PET-OMAD-S (machine-learned potential) gives Cu$_7$Si (Fm$\bar{3}$m, #225) (-0.5% uniaxial strain along [110]) a volume of 11.4 Å³ per atom. HSE06 hybrid DFT predicts that Rb$_2$MoO$_2$S$_2$ (C2/c, #15) has a lowest optical phonon at the zone centre (negative if imaginary) of 34.06 cm⁻¹. r2SCAN meta-GGA gives AlPS2Se2 (P1) a mean electron mass of 0.77 electron masses. DFT (PBEsol) predicts that CrB-type YGe (Cmcm) (+2.4% shear strain between [010] and [100]) has a density of states within about 0.2 eV of the Fermi level of 0.494 states/eV per atom, a mean Fermi velocity of 4.612 10⁵ m/s, an energy relative to the unstrained cell of 2.149 meV/atom and a shear stress of 1.296 GPa. HISS gives alpha-cristobalite GeO$_2$ a calculated smallest direct gap of 6.832 eV. Measurements on GeO2 (rutile, P42/mnm) find a band gap of 4.68 eV. PET-OMat-S (machine-learned potential) predicts that Cd4MgBeS2Se4 (Cm) has a volume of 25.8 Å³ per atom. MACE-MPA-0 (machine-learned potential) predicts that Sr$_2$PdPtBi$_2$ (Pc, #7) has a bulk modulus of 45 GPa. GFN1-xTB (tight binding) predicts that AgCu2I4 (P-42m) has a lowest optical phonon at the zone centre (negative if imaginary) of 46.33 cm⁻¹. HISS+SOC predicts that BiSb$_3$STe$_5$ (Pm, #6) (+2.4% uniaxial strain along [001], other dimensions held) has a calculated smallest direct gap of 0.215 eV. HSE06 hybrid DFT predicts that beta-TeO$_3$ (+1.6% biaxial strain in the (10-10) plane) has a calculated band gap of 2.66 eV. As measured, unstrained TeO3 (VF3-type rhombohedral (phase I, beta-TeO3), R-3c) has a band gap of 3.25 eV (powder). DFT (PBEsol) predicts that CaIrGaZn (R3m, #160) (remark: without LO-TO splitting) has a top optical phonon of 231 cm⁻¹. DFT (PBEsol) gives Rb2LaBiTeS3 (Pm) a shear modulus (Hill average) of 19.26 GPa, a Young's modulus (Hill average) of 48.50 GPa, a highest zone-centre vibration of the computed cell of 239.3 cm⁻¹, an energy of mixing from Rb2LaBiTe4 and Rb2LaBiS4 in the P2/m structure of 11.97 meV/atom, a Poisson's ratio (Hill average) of 0.259 and a longitudinal speed of sound in a polycrystal of 3.472 km/s. HSE06 hybrid DFT predicts that Na$_2$BaSnCl$_6$ (R3, #146) has a volume of 30.0 Å³ per atom. HSE06 hybrid DFT predicts that CaZr$_2$TeO$_8$ (Cmmm, #65) (+3% biaxial strain in the (001) plane) has a lattice constant a of 6.946 Å, a lattice constant b of 7.082 Å, a lattice constant c of 6.472 Å, a density of 4.988 g/cm³, a mean distance to the nearest neighbour of 1.999 Å and a shortest distance from Te to its first shell of neighbours of 1.920 Å. r2SCAN meta-GGA predicts that 3R-YCuO$_2$ (+2% uniaxial strain along [11-20], other dimensions held) (remark: without LO-TO splitting) has a top optical phonon of 667 cm⁻¹. GFN1-xTB (tight binding) predicts that WMo$_2$S$_2$Se$_4$ (Cm, #8) (-1.2% uniaxial strain along [010]) has an energy relative to the unstrained cell of 1.269 meV/atom and a uniaxial stress, positive in tension of -1.854 GPa. PBE0 predicts that LiGaSe2 (P-4m2) (on the lattice of LiGaS2) has a calculated smallest direct gap of 3.636 eV. Experiment gives unstrained LiGaSe2 (Pna21) a band gap of 3.13 eV (295 K, optical transmittance). r2SCAN meta-GGA gives L12 Pt3Sn (Pm-3m) (+2% biaxial strain in the (001) plane, other dimensions held) a density of states within about 0.2 eV of the Fermi level of 0.296 states/eV per atom, a mean Fermi velocity of 3.111 10⁵ m/s, an energy relative to the unstrained cell of 18.23 meV/atom and a mean in-plane stress, positive in tension of 8.430 GPa. r2SCAN meta-GGA gives Pb$_2$GeSiO$_8$ (C2/m, #12) a lowest optical phonon at the zone centre (negative if imaginary) of 70.31 cm⁻¹. DFT-LDA gives VCu (Cmmm, #65) a volume of 11.8 Å³ per atom. r2SCAN meta-GGA gives Zn3RuCdCa (R3m) a density of 7.232 g/cm³, a mean distance to the nearest neighbour of 2.708 Å, a mean distance from Ca to its 16 nearest neighbours of 3.125 Å and a mean distance from Cd to its 16 nearest neighbours of 3.125 Å. r2SCAN meta-GGA gives VSn (P2$_1$3, #198) (remark: doubtful) an electron-phonon coupling constant λ of 0.481 and an electrons' mean free path at 300 K of 3.253 nm. PET-OMat-S (machine-learned potential) gives Sc$_3$RuAg$_2$ (P4/mmm, #123) an energy of formation of -0.43 eV per atom. r2SCAN+D3(BJ)-ATM+SOC gives Hf$_3$TaCN$_3$ (P4/mmm, #123) an energy of formation of -1.61 eV per atom. HISS predicts that Mg2Cd4Se5Te (P3m1) has a mean electron mass of 0.16 electron masses. r2SCAN meta-GGA predicts that ordered Sn$_{0.125}$Ge$_{0.625}$Si$_{0.25}$ (Cmm2, #35) has a volume of 23.5 Å³ per atom. HSE06 hybrid DFT predicts that Ti$_6$CSb (R$\bar{3}$, #148) has a calculated band gap of 0.00 eV. MACE-MPA-0 (machine-learned potential) gives Zr$_4$CN$_3$ (P2/m, #10) a shear modulus (Hill average) of 135.5 GPa, a Young's modulus (Hill average) of 338.2 GPa, a Poisson's ratio (Hill average) of 0.248, a longitudinal speed of sound in a polycrystal of 7.613 km/s, a transverse speed of sound in a polycrystal of 4.407 km/s and an elastic Debye temperature of 628.1 K. DFT-LDA predicts that InGa$_2$BAs$_2$P$_2$ (Cm, #8) (remark: doubtful: it includes the strain energy of another functional's geometry) has an energy of mixing from InGa2BAs4 and InGa2BP4 in the Cm structure of -2.096 meV/atom. r2SCAN+SOC predicts that Mo$_2$Ge$_3$ (I4/mmm, #139) has a volume of 15.1 Å³ per atom. HSE06 hybrid DFT predicts that Heusler MgNi$_2$In (Fm$\bar{3}$m, #225) has a volume of 14.4 Å³ per atom. DFT (PBEsol) predicts that Ta$_2$WMo$_2$ (I4mm, #107) has a bulk modulus of 261 GPa.